Calculated properties

compound & symmetry & system & theory & remark & result & experimental value \\
\hline
trigonal Cd3MgS4 & No. 156 & - & RS-DDH & - & calculated largest energy gap near the Fermi level 2.754 eV; calculated ε(lowest unoccupied) − ε(highest occupied) 2.754 eV & - \\
rhombohedral Cl6IrLiNa2 & No. 146 & neutral H in an interstitial position (H_i), 40-atom supercell & HSE06 hybrid DFT & - & calculated largest energy gap near the Fermi level 1.858 eV; calculated ε(lowest unoccupied) − ε(highest occupied) 1.831 eV; total spin moment per cell 1 Bohr magnetons; max. atomic spin moment ms 0.630 Bohr magnetons & - \\
orthorhombic Na2PdS2 & No. 36 & substitutional Pb impurity at the Na site (Pb_Na) (7-fold site), 1 of 12 replaced & AM05 & - & calculated largest energy gap near the Fermi level 0.841 eV; calculated ε(lowest unoccupied) − ε(highest occupied) 0.000 eV & - \\
hexagonal CuS7SiY3 & No. 173 & substitutional Cl impurity at the S site (Cl_S) (site 1 of 3), 1 of 28 replaced & HSE06 hybrid DFT & - & calculated largest energy gap near the Fermi level 2.636 eV; calculated ε(lowest unoccupied) − ε(highest occupied) 0.000 eV & - \\
2H-CuAlO2 & P63/mmc & In substituting for Al, 1 in 18 & HSE06 hybrid DFT & - & calculated largest energy gap near the Fermi level 3.365 eV; calculated ε(lowest unoccupied) − ε(highest occupied) 3.365 eV & - \\
orthorhombic LaMgNO & No. 29 & neutral O monovacancy (V_O), 32-atom supercell & r²SCANh & - & calculated largest energy gap near the Fermi level 1.135 eV; calculated ε(lowest unoccupied) − ε(highest occupied) 1.135 eV & - \\
trigonal Lu2O2S & No. 164 & neutral interstitial O (O_i), 30-atom supercell & HSE06 hybrid DFT & - & calculated largest energy gap near the Fermi level 3.754 eV; calculated ε(lowest unoccupied) − ε(highest occupied) 3.754 eV & Lu2O2S (P-3m1): optical gap 4.48 eV (at an unstated temperature, by diffuse reflectance, on a powder) \\
hexagonal GaS & - & - & MS-B86bl & - & calculated largest energy gap near the Fermi level 1.913 eV; calculated ε(lowest unoccupied) − ε(highest occupied) 1.913 eV & band gap 2.5 eV \\
orthorhombic Al2As4In3P & No. 44 & substitutional Se impurity at the As site (Se_As) (site 4 of 4), 1 of 20 replaced & WC & - & calculated largest energy gap near the Fermi level 0.418 eV; calculated ε(lowest unoccupied) − ε(highest occupied) 0.000 eV & - \\
orthorhombic CsNaO3Ti & No. 63 & substitutional S impurity at the O site (S_O) (6-fold site), 1 of 18 replaced & DFT-LDA & - & calculated largest energy gap near the Fermi level 2.877 eV; calculated ε(lowest unoccupied) − ε(highest occupied) 2.877 eV & - \\
tetragonal Cd3Se2Te & No. 119 & neutral Te-on-Se antisite defect (Te_Se), 30-atom supercell & RS-DDH & - & calculated largest energy gap near the Fermi level 1.468 eV; calculated ε(lowest unoccupied) − ε(highest occupied) 1.468 eV & - \\
scheelite-type YVO4 & I41/a & In substituting for V, 1 in 4 & DD-r²SCANH & doubtful & calculated largest energy gap near the Fermi level 2.598 eV & undoped YVO4 (I41/amd): band gap 3.8 eV \\